Cu2NbTi3 [P4/mmm] was studied in LDA, where its DOS near EF (about ±0.2 eV) equals 1.387 states/eV per atom.

Within MACE-MPA-0 (machine-learned potential), AuBi2K5 [R-3m] is found to have a mean atomic volume of 39.2 Å3/atom.

Within SevenNet-0+D3(BJ) (machine-learned potential), Ag2F5OSb [Imm2] is found to have a mean atomic volume of 19.1 Å3/atom.

Within SevenNet-0 (machine-learned potential), rhombohedral CuLaO3 is found to have a mean atomic volume of 11.8 Å3/atom. When CuLaO3 (R-3c) is measured, the volume is 11.54 Å³/atom (diffraction).

CrF6Li2Na [R-3] was studied in SevenNet-l3i5 (machine-learned potential) (remark: without LO-TO splitting), where its ω_max(Γ) equals 501 cm-1.

C30H36Br2N2O4 [P-1] (at 1.5 GPa) was studied in r²SCAN+D3(BJ), where its lowest optical phonon frequency at Γ (imaginary shown as negative) equals 36.46 cm-1.

Within PBEsol, Pb2CuWO6 [C2/m] is found to have a DOS near EF (about ±0.2 eV) of 0.195 states/eV per atom, a spin polarization P close to the Fermi level of -96.24 % and a maximum atom-resolved spin moment of 0.617 μB.

As2Cu2O7 [C2/m] was studied in HSEsol, where its maximum atom-resolved spin moment equals 0.771 μB.

AgIrNi2O6 [R3] was studied in r2SCAN (remark: doubtful), where its mean atomic volume equals 10.6 Å3/atom.

Within PBEsol, IrLa2O5 [I4/m] (+1.6% biaxial strain in the (100) plane) is found to have a DOS near EF (about ±0.4 eV) of 0.601 states/eV per atom, an E(ε) − E(0) of 5.271 meV atom⁻¹ and a direction-averaged in-plane stress σip (positive for tension) of 3.633 GPa.

Within SevenNet-0 (machine-learned potential), TaIr2Co [Ama2] is found to have a mean atomic volume of 14.3 Å3/atom.

Within HSE06, BeNa2P2Pb [P3m1] (-3% biaxial strain in the (0001) plane, other dimensions held) is found to have a theoretical min. direct gap of 0.977 eV, an E(ε) − E(0) of 19.15 meV atom⁻¹ and a direction-averaged in-plane stress σip (positive for tension) of -4.911 GPa.

Within PBEsol, Mg3SnSeTe3 [R3m] is found to have a mean atomic volume of 25.9 Å3/atom.

Al3GaN3P [Cm] was studied in PBEsol (remark: doubtful: the gap is so narrow that the bands may be inverted), where its hole effective mass (harmonic mean over directions) equals 0.357 mₑ.

AgCa2Ni4P3 [P-4m2] was studied in PET-OMat-S (machine-learned potential) (remark: without LO-TO splitting), where its ω_max(Γ) equals 371 cm-1.

ZrTi2N3 [I4/mmm] was studied in HSE06, where its theoretical bandgap energy equals 0.00 eV.

Co3Ni [P4/nmm] was studied in EAM (force field), where its single-crystal elastic constant C44 equals 105.1 GPa, its Voigt-Reuss-Hill Poisson ratio ν_VRH equals 0.333, its polycrystalline longitudinal elastic wave velocity vl equals 5.510 km/s, its polycrystalline transverse sound velocity equals 2.757 km/s and its Debye temperature from elastic wave velocities equals 412.9 K.

MgZnPbTiO6 [R3] was studied in r2SCAN, where its mean atomic volume equals 11.2 Å3/atom.

Within LDA, C6H4ClNO2 [P1] (at 2 GPa) is found to have a mean atomic volume of 9.1 Å3/atom. As measured, C6H4ClNO2 (P1) at ambient pressure has a volume of 11.08 Å³/atom (90 K, diffraction).

Within r2SCAN, Zr5Al2C3 [R-3m] is found to have a crystal density of 5.476 g/cm³, an average nearest-neighbour interatomic distance of 2.443 Å, an a-axis lattice constant of 3.330 Å, a lattice parameter c of 51.74 Å and an average distance from the Zr site to the atoms in its nearest-neighbour shell of 2.316 Å.

Fe3Mn2Ni5 [P4/mmm] was studied in PBEsol, where its bulk elastic modulus equals 204 GPa.

BaMg5Ni2 [Immm] was studied in MACE-MPA-0 (machine-learned potential) (remark: without LO-TO splitting), where its ω_max(Γ) equals 289 cm-1.

Within r2SCAN, C5MoSi3W [R3m] (-1.5% biaxial strain in the (0001) plane) is found to have a theoretical bandgap energy of 0.00 eV.

Within HSE03, Cu2O10P2U [C2/m] (+3% biaxial strain in the (010) plane, other dimensions held) is found to have a theoretical bandgap energy of 3.38 eV.

AuBaSiZn2 [I4mm] was studied in r2SCAN, where its formation energy equals -0.45 eV/atom.

BiFSrZn [P4/nmm] (+0.5% biaxial strain in the (001) plane) was studied in r2SCAN, where its out-of-plane strain ε⊥ for the (001) orientation equals -0.552 %.

Zr8Cu2FeNi [P422] was studied in HSE06, where its mean atomic volume equals 18.8 Å3/atom.

Within HSE06+D3, C6Cl8O4 [P-1] (at 3 GPa) is found to have a theoretical min. direct gap of 3.437 eV.

C4H6O2S2 [P-1] was studied in r²SCAN+D3(BJ), where its mean atomic volume equals 10.5 Å3/atom. In the lab, it shows a volume of 10.92 Å³/atom (153 K, diffraction).

Within r2SCAN, Au9Hf2Mn [P4/mmm] is found to have a DOS near EF (about ±0.4 eV) of 0.678 states/eV per atom, a spin polarization P close to the Fermi level of -7.11 % and a maximum atom-resolved spin moment of 4.563 μB.

AlCaIrO6 [P-31c] was studied in HSE06, where its theoretical bandgap energy equals 0.00 eV.

Ag3Co [Pm-3m] was studied in EAM (force field), where its bulk elastic modulus equals 126 GPa.